[r2SCAN meta-GGA] ZnTi(SO4)3 (space group R3c) (remark: without LO-TO splitting): top optical phonon = 1344 cm⁻¹
[r2SCAN+U] Ca2CoPtO6 (space group P-1) (remark: has imaginary modes; without LO-TO splitting): top optical phonon = 692 cm⁻¹
[r2SCAN+rVV10] Bi2MnTe4 (space group R-3m) (remark: without LO-TO splitting): top optical phonon = 157 cm⁻¹
[r2SCAN+rVV10] Ba3OS2 (space group P-3m1) (remark: without LO-TO splitting): top optical phonon = 303 cm⁻¹
[r2SCAN meta-GGA] SmAsO4 (space group I41/amd) (remark: without LO-TO splitting): top optical phonon = 877 cm⁻¹ [experimental value: highest zone-centre phonon 879 cm⁻¹ (polarised Raman)]
[r2SCAN+U] FeNbMoO6 (space group P42nm) (remark: without LO-TO splitting): top optical phonon = 842 cm⁻¹
[r2SCAN+U] Cu2FeSn3S8 (space group R-3m) (remark: without LO-TO splitting): top optical phonon = 357 cm⁻¹
[r2SCAN meta-GGA] LaPt2B (space group P6222) (remark: without LO-TO splitting): top optical phonon = 605 cm⁻¹
[r2SCAN meta-GGA] Ba3BiPd2O9 (space group C2/c) (remark: has imaginary modes; without LO-TO splitting): top optical phonon = 606 cm⁻¹
[r2SCAN+rVV10] Sn2P2Se6 (space group P21/c) (remark: without LO-TO splitting): top optical phonon = 474 cm⁻¹
[r2SCAN meta-GGA] Ba3Lu4O9 (space group R3) (remark: without LO-TO splitting): top optical phonon = 685 cm⁻¹
[r2SCAN+rVV10] Ba3Sb2O (space group Pbam) (remark: without LO-TO splitting): top optical phonon = 312 cm⁻¹
[r2SCAN+rVV10] CdBr2 (space group R-3m) (remark: without LO-TO splitting): top optical phonon = 185 cm⁻¹
[r2SCAN meta-GGA] Ba3HfZr2O9 (space group P-3m1) (remark: without LO-TO splitting): top optical phonon = 787 cm⁻¹
[r2SCAN+rVV10] In2GeTe6 (space group C2/c) (remark: without LO-TO splitting): top optical phonon = 239 cm⁻¹
[r2SCAN+rVV10] K5CuPoO2 (space group P4/mmm) (remark: without LO-TO splitting): top optical phonon = 634 cm⁻¹
[r2SCAN meta-GGA] NaCa4(BO3)3 (space group Ama2) (remark: without LO-TO splitting): top optical phonon = 1316 cm⁻¹
[r2SCAN+rVV10] Bi3InS6 (space group R3m) (remark: without LO-TO splitting): top optical phonon = 278 cm⁻¹
[r2SCAN meta-GGA] 6H hexagonal perovskite Ba3SrTa2O9 (remark: without LO-TO splitting): top optical phonon = 817 cm⁻¹
[r2SCAN meta-GGA] CuPF6 (space group Fm-3m) (remark: has imaginary modes; without LO-TO splitting): top optical phonon = 776 cm⁻¹
[r2SCAN meta-GGA] LaYbO3 perovskite (remark: without LO-TO splitting): top optical phonon = 611 cm⁻¹
[r2SCAN meta-GGA] La3BiSn4O14 (space group R-3m) (remark: has imaginary modes; without LO-TO splitting): top optical phonon = 694 cm⁻¹
[r2SCAN meta-GGA] AgCuAlF6 (space group P-31c) (remark: has imaginary modes; without LO-TO splitting): top optical phonon = 638 cm⁻¹
[r2SCAN meta-GGA] Ni2Zn3Si (space group Fd-3m) (remark: without LO-TO splitting): top optical phonon = 456 cm⁻¹
[r2SCAN meta-GGA] KZn(BH4)3 (space group R3) (remark: without LO-TO splitting): top optical phonon = 2562 cm⁻¹
[r2SCAN meta-GGA] Rb2Zn3S4 (space group Ibam) (remark: without LO-TO splitting): top optical phonon = 337 cm⁻¹
[r2SCAN+rVV10] CdGa4Sb4S (space group R3m) (remark: without LO-TO splitting): top optical phonon = 333 cm⁻¹
[r2SCAN meta-GGA] Rb2AgGaF6 (space group Fm-3m) (remark: without LO-TO splitting): top optical phonon = 545 cm⁻¹
[r2SCAN+U] SrCoAsO6 (space group P312) (remark: without LO-TO splitting): top optical phonon = 718 cm⁻¹
[r2SCAN+rVV10] K6Si2OS6 (space group P21/c) (remark: has imaginary modes; without LO-TO splitting): top optical phonon = 1061 cm⁻¹
[r2SCAN meta-GGA] Ag2BiScS4 (space group P2/m) (remark: without LO-TO splitting): top optical phonon = 275 cm⁻¹
[r2SCAN meta-GGA] TiFeIrGa (space group F-43m) (remark: without LO-TO splitting): top optical phonon = 266 cm⁻¹